hybrid DFT (HSE06) run on ordered ZnGe0.5Si0.5As2 (I-4) finished: volume per atom = 22.2 Å3/atom
r2SCAN+rVV10 run on Se3Y2 (Fddd) finished: volume per atom = 28.6 Å3/atom
DFT (r2SCAN) run on BLiSi (P63mc) finished: volume per atom = 10.3 Å3/atom
r2SCAN+U run on Fe7O18Ti5 (P1) finished: volume per atom = 10.5 Å3/atom
hybrid DFT (HSE06) run on Li2MgSiTe4 (I-42m) finished: volume per atom = 30.2 Å3/atom
hybrid DFT (HSE06) run on rhombohedral AlBiO3 finished: volume per atom = 11.1 Å3/atom
DFT (r2SCAN) run on Al2LaZn2 (I4/mmm) finished: volume per atom = 19.7 Å3/atom [experimental value: volume 20.29 Å³/atom (diffraction)]
DFT-PBEsol run on AlHf3O (Cmcm) finished: volume per atom = 16.2 Å3/atom
hybrid DFT (HSE06) run on Ga2Al4O9 (C2/m) finished: volume per atom = 9.7 Å3/atom
hybrid DFT (HSE06) run on CdMg2SSe2 (Cmc21) finished: volume per atom = 26.0 Å3/atom
HSEsol run on MgSe3Zn2 (Cc) finished: volume per atom = 23.5 Å3/atom
DFT (r2SCAN) run on In6Ni4Y (I-42m) finished: volume per atom = 19.0 Å3/atom
r2SCAN+rVV10 run on BiS6Sb3 (Pmn21) finished: volume per atom = 24.7 Å3/atom
hybrid DFT (HSE06) run on Ba3O8V2 (R-3m) finished: volume per atom = 15.9 Å3/atom [experimental value: volume 15.70 Å³/atom (diffraction)]
DFT (r2SCAN) run on CaMgY (P4/nmm) finished: volume per atom = 32.7 Å3/atom
DFT (r2SCAN) run on S5Sc5Se (C2/m) finished: volume per atom = 19.6 Å3/atom
r2SCAN+U run on FGdMoO4 (P21/c) finished: volume per atom = 14.5 Å3/atom
DFT (r2SCAN) run on Ag3Au2Sn (R32) finished: volume per atom = 18.3 Å3/atom
DFT (r2SCAN) run on CsCl-type InLa (Pm-3m) finished: volume per atom = 31.0 Å3/atom
DFT (r2SCAN) run on Ca2O8Pd3 (C2/m) finished: volume per atom = 12.7 Å3/atom
HSEsol run on chalcopyrite AgGaS2 finished: volume per atom = 20.9 Å3/atom [experimental value: volume 21.15 Å³/atom (diffraction)]
r2SCAN+rVV10 run on GaPt2Zn (P4/mmm) finished: volume per atom = 14.2 Å3/atom
hybrid DFT (HSE06) run on alpha-Al2O3 (R-3c) finished: volume per atom = 8.5 Å3/atom [experimental value: volume 8.48 Å³/atom (diffraction)]
DFT (r2SCAN) run on Ag2Li2Sb2Sr (R-3m) finished: volume per atom = 23.2 Å3/atom